Computed values

PBEsol gives ordered CdSiP₁.₅As₀.₅ (#5) (lattice fixed to that of Mg₂Si₂P₃As) a computed energy band gap of 0.9 eV.
r²SCAN predicts that Cd₄Co (#87) has a calculated density of 9.013 g/cm³, a mean nearest-neighbor separation of 2.659 Å, a lattice parameter along the a axis of 7.885 Å, a c of 3.014 Å and an average distance from the Cd site to its 2 nearest neighbors of 2.659 Å.
rev-vdW-DF2 gives CsLiHfBr₄Cl₂ (#5) (remark: doubtful) a directional harmonic mean hole mass ⟨1/m_h*⟩⁻¹ of 6.690 mₑ.
r²SCAN predicts that Y₃Ni₂Ag (#123) has an enthalpy of formation of -0.3 eV atom⁻¹.
SOGGA predicts that Na₂NiPd₂ (#12) has a volume of 19 Å³/atom.
BEEF-vdW predicts that Hf₂CAs (#194) has an enthalpy of formation of -1.0 eV atom⁻¹.
PET-MAD-S 1.6 (machine-learned potential) gives B1 ZnO (+1.5% [001] uniaxial strain) a ΔE vs. the undeformed cell of 0.981 meV per atom and a uniaxial normal stress (compression negative) of 2.071 GPa.
HSE06 predicts that Hf₂InS (#160) has a computed energy band gap of 0.0 eV.
r²SCAN predicts that CaHAs (Pnma) (remark: doubtful) has an ε_s of 13.
PET-MAD-S 1.6 (machine-learned potential) predicts that Sn2GePb5 (Pm) has a minimum optical phonon frequency ω_min at the Γ point (imaginary modes negative) of 13.84 cm-1.
PET-OMAD-S (machine-learned potential) predicts that ZrZnAg₂ (#119) has a minimum optical phonon frequency ω_min at the Γ point (imaginary modes negative) of 124.6 cm-1.
r²SCAN gives ordered Mg₀.₅Hg₀.₅Te (#156) a lattice parameter along the a axis of 4.616 Å, a c of 7.516 Å, a calculated density of 5.749 g/cm³, a mean nearest-neighbor separation of 2.814 Å, a minimum first-shell distance around Hg of 2.844 Å and a first-shell Hg bond distance (max.) of 2.853 Å.
r²SCAN predicts that LiZrRhSi (F-43m) has an enthalpy of formation of -0.9 eV atom⁻¹.
LDA predicts that FeAl (Imma) (+3% biaxial strain in the (001) plane) has a DOS near E_F (about ±0.2 eV) of 0.843 states/eV per atom, a ⟨v_F⟩ of 2.872 10⁵ m/s, a spin polarization near the Fermi level of -45.87 % and a highest spin magnetic moment among all atomic sites of 1.911 μB. Experiment gives unstrained FeAl (Pm-3m) an ordered moment of 0 μB (for Fe).
PBEsol predicts that Sr2BeAs2 (Cmc21) (on the lattice of Sr2BeP2) has a DOS near E_F (about ±0.2 eV) of 0.100 states/eV per atom.
PET-OMAD-S+D3(BJ) (machine-learned potential) gives HfTeS4 (C2/m) an enthalpy of formation of -0.9 eV atom⁻¹.